We ran GGA-PBE on the (11-20) face of hexagonal molybdenum monophosphide [P-6m2] (slab thickness = 9.7 Å) and found that its workfunction is 4.56 eV. When the (010) face of monoclinic GeSi2N4 [P2_1/m] (slab thickness = 7.5 Å) is calculated with LDA (remark: doubtful: it includes the strain energy of another functional's geometry), the specific surface energy is 2.79 J m-2. When a N-on-O substitution in hexagonal dilithium peroxide (on 1 of 16 sublattice sites) is calculated with GGA-PBE, the a-axis length is 3.167 Å, the c is 7.714 Å, the mean distance between the dopant and the closest atom is 1.432 Å and the volume change per atom is 0.966 %. We ran HSE06@PBE on a 2D sheet of monoclinic PtSnS2Se2 [Pm] (1 layer thick) and found that its calculated band-gap energy is 1.58 eV. When rhombohedral CoCdO2 [R-3m] is calculated with PET-OMat-S (machine-learned potential), the second-order elastic constant C44 is 48.90 GPa. When a neutral As vacancy defect in monoclinic Ga2InP2As [Cm] (36-atom supercell, referenced to the pure elements) is calculated with LDA (remark: doubtful: it includes the strain energy of another functional's geometry), the formation energy E_f is 3.35 eV. We ran GGA-PBEsol on a thin film exposing the (110) face of WGeSi (~9 Å thick, outermost Ge replaced by Ta) (remark: doubtful: the k-mesh, or the interpolation on it, may be too coarse) and found that its density of states within about 0.2 eV of the Fermi energy is 0.619 states/eV per atom. In experiments on TaNO (P21/c), the smallest direct gap is 2.67 eV (powder, optical). We ran r²SCAN on beta-TaNO [P21/c] and found that its calculated lowest direct bandgap is 2.531 eV.